First-principles data

## orthorhombic ordered YSi0.5Ge1.5 (space group No. 20)
PET-OMAD-S (machine-learned potential) results
formation energy per atom: -0.6 eV per atom

## β-YPS
SevenNet-l3i5 (machine-learned potential) results
formation energy per atom: -3.2 eV per atom

## monoclinic Ga4Al2N4SbP (space group No. 8)
PBEsol results
formation energy per atom: -0.4 eV per atom

## rhombohedral AlTe (aluminium monotelluride) (space group No. 166)
r2SCAN+D3(BJ) results
formation energy per atom: -0.4 eV per atom

## hexagonal ordered Ti2CSi0.5Sn0.5 (space group No. 187)
WC results
remark: doubtful: it includes the strain energy of another functional's geometry
formation energy per atom: -0.8 eV per atom

## monoclinic Ag2Hf2NbPO10 (space group No. 5)
MACE-MPA-0 (machine-learned potential) results
formation energy per atom: -2.5 eV per atom

## trigonal ordered Ga0.5In0.5As0.5Sb0.5 (space group No. 156)
HSE06 results
remark: doubtful: it includes the strain energy of another functional's geometry
formation energy per atom: -0.3 eV per atom

## Hf2AuB2 (space group Cmmm)
LDA results
remark: doubtful: it includes the strain energy of another functional's geometry
formation energy per atom: -0.8 eV per atom

## orthorhombic In6P5As (space group No. 21)
PET-MAD-S 1.6 (machine-learned potential) results
formation energy per atom: -0.4 eV per atom

## tetragonal Cu2MgGeTe4 (space group No. 121)
PET-OMat-S+D3(BJ) (machine-learned potential) results
formation energy per atom: -0.2 eV per atom

## AuSn (space group P21/m)
r2SCAN results
formation energy per atom: -0.1 eV per atom
expt.: AuSn (P63/mmc): formation enthalpy -30.5 kJ/mol, or -0.158 eV per atom (at 273 K, by metal solution calorimetry)

## monoclinic ordered SnS0.25Se0.5Te0.25 (space group No. 10)
HSE06 results
formation energy per atom: -0.3 eV per atom

## tetragonal Cs2SrH4 (space group No. 139)
PBEsol results
formation energy per atom: -0.4 eV per atom

## monoclinic AlGa3GeO8 (space group No. 8)
MACE-MPA-0+D3(BJ) (machine-learned potential) results
formation energy per atom: -2.3 eV per atom

## ZnMn2SnO6 (space group R3)
r2SCAN results
formation energy per atom: -1.9 eV per atom

## orthorhombic RuPt3 (space group No. 65)
BEEF-vdW results
formation energy per atom: 0.1 eV per atom